Simulation summary

TaHfInC (P3̄m1) | PBEsol | bulk elastic modulus 164 GPa
PbSiC (Imm2) | r²SCAN | lowest Γ-point phonon frequency excluding acoustic modes (imaginary reported as negative) 54.09 cm^-1
antiperovskite Sc3InN (Pm-3m), -3.6% uniaxial strain along [110], other dimensions held | optB88-vdW | calculated VBM–CBM gap 0.00 eV
LiNbSeO₆ (R3) | PET-OMat-S (machine-learned potential) | volume per atom 10.9 Å^3/atom
tetragonal lead(II) titanate (P4mm), (100)-plane biaxial strain: +1% | PBEsol | E_strained − E_unstrained 1.128 meV/atom | avg. in-plane stress (+ = tension) 1.385 GPa
In2Ga2AsSb3 (Pm) | SOGGA | volume per atom 29.5 Å^3/atom
rock-salt zirconium monophosphide | rSCAN | volume per atom 18.4 Å^3/atom; vs lab value: volume = 18.30 Å³/atom (diffraction)
Nb₆IrPd (I4/mmm) | HSE06 | enthalpy of formation -0.26 eV per atom
Li₂GaRhO₄ (P2/m) | HSE06 | volume per atom 9.1 Å^3/atom
Ta₂VFe₃ (R3̄m) | r2SCAN-L (remark: doubtful: it includes the strain energy of another functional's geometry) | enthalpy of formation -0.19 eV per atom
LiTiRhPb (F-43m), at 5 GPa | rev-vdW-DF2 | volume per atom 15.5 Å^3/atom
Zr₅TaPd₂Zn₄ (I4/mmm) | PET-MAD-S 1.6 (machine-learned potential) (remark: doubtful: the cell and its end members may not have kept one structure) | mixing energy relative to Zr₃PdZn₂ and Ta₃PdZn₂ in the P4/mmm structure -7.914 meV/atom
Ca2ZnO3 (C2/m) | rigid-ion Morse (force field) | volume per atom 12.1 Å^3/atom
ordered Mg₀.₂Cd₀.₈Se (R3m), (0001)-plane biaxial strain: -2.4% | PBEsol | volume per atom 27.0 Å^3/atom
ordered Na₀.₅Li₀.₅Se (P6̄m2) | PBEsol | enthalpy of formation -0.82 eV per atom
In₅GaP₅As (P3m1) | r²SCAN | electron band mass 0.08 mₑ
Sr₂GeO₄ (strontium orthogermanate) (I4/mmm), (001)-plane biaxial strain: +1% | PBEsol (remark: without LO-TO splitting) | ω_max(Γ) 571 cm^-1
D019 Fe3Ga (P63/mmc), -0.8% uniaxial strain along [0001] | HSE06 (remark: doubtful) | volume per atom 13.0 Å^3/atom; vs lab value: unstrained Fe3Ga (Pm-3m): volume = 12.67 Å³/atom (diffraction)
HfZr₂Co₃Zn₃In₃ (Imm2) | PET-OMat-S (machine-learned potential) | Hill shear modulus 39.28 GPa | polycrystalline Young's modulus (Hill) 106.3 GPa | max. Γ phonon freq. (computed cell) 221.1 cm^-1 | mixing energy relative to ZrCoZnIn and HfCoZnIn in the F4̄3m structure -0.202 meV/atom | Poisson's ratio νH in the Hill approximation 0.353 | longitudinal sound velocity vl (polycrystalline) 4.372 km/s
B2 MnRh, (110)-plane biaxial strain: +0.8% | HSEsol | DOS near EF (about ±0.2 eV) 0.685 states/eV per atom | spin polarization near the Fermi level 42.28 % | maximum local spin moment 4.180 μB | E_strained − E_unstrained 1.100 meV/atom | avg. in-plane stress (+ = tension) 1.731 GPa; vs lab value: unstrained MnRh (tetragonal CuAu (L1_0) type, P4/mmm): ordered moment = 2.3 μB (for Mn, 77 K, neutron diffraction)
ScMnAsO (P4/nmm), +1% biaxial strain in the (001) plane, other dimensions held | PBEsol (remark: without LO-TO splitting) | ω_max(Γ) 538 cm^-1
TaW₄ (I4/mmm) | PET-OMAD-S (machine-learned potential) | volume per atom 16.0 Å^3/atom
InAlPAs (Pmm2) | PET-OMAD-S (machine-learned potential) | Hill shear modulus 31.58 GPa | polycrystalline Young's modulus (Hill) 81.81 GPa | Poisson's ratio νH in the Hill approximation 0.295 | empirically estimated Vickers hardness 4.768 GPa | longitudinal sound velocity vl (polycrystalline) 5.042 km/s | polycrystalline transverse sound velocity 2.717 km/s
Zr₂TiAl (Fm3̄m) | PBEsol (remark: without LO-TO splitting) | ω_max(Γ) 276 cm^-1
ScRhAu2 (P4/mmm) | r²SCAN (remark: doubtful) | avg. Fermi velocity vF 4.815 10⁵ m/s
InSe (C2/m), +1.5% biaxial strain in the (100) plane, other dimensions held | HSE06+D3 | mean distance to the closest neighbouring atom 2.673 angstrom | minimum distance from In to its nearest neighbors 2.673 angstrom | longest In bond length in the first coordination shell 2.799 angstrom
VRu₃ (Pmm2) | PBEsol | Poisson's ratio νH in the Hill approximation 0.306 | longitudinal sound velocity vl (polycrystalline) 6.637 km/s | polycrystalline transverse sound velocity 3.511 km/s | Debye temperature from elastic constants 493.8 K
ZnCd₂HgSe₄ (Pmm2) | r²SCAN | electron band mass 0.07 mₑ
CdP₂ (cadmium diphosphide) (I4₁22) | PET-OMAD-S (machine-learned potential) | volume per atom 21.8 Å^3/atom; vs lab value: CdP2 (Pna21): volume = 23.07 Å³/atom (diffraction)
Sr2Y3ScO8 (Pmn21) | AM05 (remark: doubtful: it includes the strain energy of another functional's geometry) | mixing energy relative to SrY₂O₄ and SrSc₂O₄ in the Pnma structure 8.056 meV/atom
LiSiNO (Pmmn) | PBEsol | ε(0) 16.4
MgLaYAl (F4̄3m) | r²SCAN (remark: without LO-TO splitting) | ω_max(Γ) 219 cm^-1